monocalcium aluminate (CaAl$_{2}$O$_{4}$) (No. 4) | HSE06 | theoretical VBM–CBM gap: 6.08 eV
Ho2O3 (Ia-3) | HSE06 (remark: 4f levels left out) | theoretical VBM–CBM gap: 5.53 eV [lab value: band gap = 5.42 eV]
cadmium pyroborate (Cd$_{2}$B$_{2}$O$_{5}$) (No. 2) | HSE06 | theoretical VBM–CBM gap: 4.32 eV
Ni$_{2}$FeSbO$_{6}$ (No. 146) | HSE06 | theoretical VBM–CBM gap: 3.30 eV
HfTeO$_{5}$ (No. 15) | HSE06 | theoretical VBM–CBM gap: 4.04 eV
LaBi$_{5}$O$_{9}$ (No. 8) | DD-RSH-CAM with spin-orbit coupling | theoretical VBM–CBM gap: 2.52 eV
Li2BaGeTe4 (I-42m) | HSE06 | theoretical VBM–CBM gap: 0.95 eV
InSi3C3N (Pm) | HSE06 | theoretical VBM–CBM gap: 3.17 eV
LaY$_{2}$Co (No. 62) | r2SCAN | theoretical VBM–CBM gap: 0.00 eV
AgZn$_{2}$GaSe$_{4}$ (No. 121) | DD-RSH-CAM with spin-orbit coupling | theoretical VBM–CBM gap: 2.32 eV
MgHg$_{3}$S$_{4}$ (No. 215) | DD-r2SCANH with spin-orbit coupling | theoretical VBM–CBM gap: 1.53 eV
CrSF (Pmmn) | HSE06 | theoretical VBM–CBM gap: 1.58 eV
CuZn2InSe4 (I-42m) | DD-r2SCANH with spin-orbit coupling | theoretical VBM–CBM gap: 1.48 eV
Ca$_{2}$Al$_{6}$O$_{11}$ (No. 58) | PBE0 | theoretical VBM–CBM gap: 6.76 eV
ScGaO$_{3}$ (No. 33) | r2SCAN | theoretical VBM–CBM gap: 4.28 eV
SrCuSeF (No. 129) | r2SCAN | theoretical VBM–CBM gap: 1.75 eV [lab value: SrCuSeF (P4/nmm): band gap = 2.8 eV (film, UV-vis-NIR optical transmission)]
SrGa2Sb2O7 (R32) | DD-r2SCANH with spin-orbit coupling | theoretical VBM–CBM gap: 5.55 eV
CsBiZnTe$_{3}$ (No. 63) | r2SCAN+rVV10 | theoretical VBM–CBM gap: 0.64 eV
CaAu$_{3}$In$_{3}$ (No. 59) | r2SCAN | theoretical VBM–CBM gap: 0.00 eV
Ta$_{4}$C$_{2}$N (No. 166) | r2SCAN | theoretical VBM–CBM gap: 0.00 eV
Pb3Zn3WO6(PO4)2 (P321) | r2SCANh | theoretical VBM–CBM gap: 4.40 eV
Ca2WO5 (P21/c) | HSE06 | theoretical VBM–CBM gap: 4.22 eV
CuPt-ordered InGaP$_{2}$ | DD-RSH-CAM with spin-orbit coupling | theoretical VBM–CBM gap: 1.52 eV [lab value: band gap = 1.85 eV (CuPt-ordered, 298 K, ordered alloy, smallest gap observed)]
Mg3Nb2O8 (Cmce) | HSE06 | theoretical VBM–CBM gap: 6.10 eV
CBTS (BaCu$_{2}$SnS$_{4}$) (No. 152) | r2SCAN | theoretical VBM–CBM gap: 0.76 eV [lab value: band gap = 1.88 eV (UV-vis diffuse reflectance)]
Cu$_{3}$Al$_{3}$SiSe$_{8}$ (No. 81) | HSE06 | theoretical VBM–CBM gap: 2.60 eV
ZnBeSi$_{2}$N$_{4}$ (No. 7) | HSE06 | theoretical VBM–CBM gap: 6.03 eV
Ba$_{4}$Se$_{3}$S (No. 139) | r2SCAN+rVV10 | theoretical VBM–CBM gap: 2.34 eV
alpha-iodic acid | HSE06+D3 | theoretical VBM–CBM gap: 4.71 eV
Ge(SeO3)2 (P21/c) | HSE06 | theoretical VBM–CBM gap: 5.83 eV [lab value: band gap = 5.27 eV (powder, optical diffuse reflectance)]
Al4GeS7 (Pmn21) | r2SCANh | theoretical VBM–CBM gap: 3.65 eV
Hf$_{3}$SiO$_{8}$ (No. 5) | HSE06 | theoretical VBM–CBM gap: 6.32 eV